Ni4RuW10 (P4_2/mnm, #136) by DFT-PBE => largest atomic spin magnetic moment 0.000 μB
NbTiVO6 (Cm, #8) by DFT-PBE => largest atomic spin magnetic moment 1.632 μB
FeBi2ScO6 (R3, #146) by RPBE => largest atomic spin magnetic moment 3.942 μB
Ba2NiWO6 (Fm-3m) by DFT-r2SCAN => largest atomic spin magnetic moment 1.664 μB [measured: ordered moment = 2.3 μB (perovskite, for Ni, neutron diffraction)]
FeC2N2S2 (P-1, #2), (001)-plane biaxial strain: +1.6%, cell clamped out of plane by rVV10 => largest atomic spin magnetic moment 1.615 μB, strain energy 2.971 meV atom⁻¹, average in-plane normal stress (+ tensile, − compressive) 1.844 GPa [measured: unstrained FeC2N2S2 (C2/m): ordered moment = 4.95 μB (for Fe, 10 K, neutron powder diffraction)]
L10 PdMn, [100], [001] shear strain component = +5.4% by DFT-PBE => largest atomic spin magnetic moment 3.798 μB, strain energy 12.26 meV atom⁻¹, shearing stress 4.927 GPa [measured: unstrained PdMn (CuAuI type, P4/mmm): ordered moment = 4.4 μB (for Mn, 298 K, neutron diffraction)]
double perovskite MoNiBa2O6, 4 GPa by DFT-PBE => largest atomic spin magnetic moment 1.589 μB [measured: MoNiBa2O6 (Fm-3m): ordered moment = 2.04 μB (for Ni, by neutron diffraction, on a powder)]
ordered NdAl0.5Ga0.5O3 (R-3, #148), 15 GPa by DFT-PBE => largest atomic spin magnetic moment 2.822 μB
ilmenite-type MnSnO3 (R-3, #148) by r2SCAN+rVV10 => largest atomic spin magnetic moment 4.512 μB
Bi2MnTe4 (R-3m, #166), (0001)-plane biaxial strain: -1.5% by rev-vdW-DF2 => largest atomic spin magnetic moment 4.143 μB, strain energy 3.067 meV atom⁻¹, average in-plane normal stress (+ tensile, − compressive) -1.022 GPa [measured: unstrained Bi2MnTe4 (R-3m): ordered moment = 4.04 μB (for Mn, 10 K, neutron powder diffraction)]
MnNaAsO4 (Pnma, #62) by DFT-PBE (remark: not the ground state) => largest atomic spin magnetic moment 4.101 μB
Mn2AlAgO6 (P4/mmm, #123) by DFT-PBE => largest atomic spin magnetic moment 2.686 μB
VAsBr (Cmmm, #65) by DFT-PBEsol (remark: doubtful: differences from other cells or methods may come from unequal k-meshes, smearings or other settings) => largest atomic spin magnetic moment 1.546 μB
RuLaBa2O6 (P-1, #2) by HSE06@PBE => largest atomic spin magnetic moment 1.990 μB [measured: ordered moment = 1.96 μB (powder, for Ru, neutron diffraction)]
CoNaCsO2 (Cccm, #66) by PBE+U => largest atomic spin magnetic moment 2.600 μB
Rb2TlCrF6 (Fm-3m) by DFT-r2SCAN => largest atomic spin magnetic moment 2.880 μB
CoSeO3F (P2_1/c, #14) by PBE+U => largest atomic spin magnetic moment 3.110 μB
BaMnO3 (R3m), +1.5% biaxial strain in the (0001) plane by optB88-vdW => largest atomic spin magnetic moment 2.476 μB [measured: unstrained BaMnO3 (hexagonal, P63/mmc): ordered moment = 3 μB (for Mn, 1.8 K)]
Li10CoSn3O12 (C2) by DFT-r2SCAN => largest atomic spin magnetic moment 2.680 μB
SnVS4 (P3m1, #156) by r2SCAN+rVV10 => largest atomic spin magnetic moment 1.276 μB
MnCd2O4 (Fmmm, #69), 5 GPa by DFT (LDA) => largest atomic spin magnetic moment 2.567 μB
CrCuK3O4 (Cmcm, #63) by PBE+U => largest atomic spin magnetic moment 3.570 μB
VLiF3 (P6_3/mmc, #194), in the unit cell of LiTaF3 by DFT-PBEsol => largest atomic spin magnetic moment 2.241 μB
AlFeBi2O6 (R3, #146), (0001)-plane biaxial strain: +3% by PBEsol0 (remark: not the ground state) => largest atomic spin magnetic moment 4.193 μB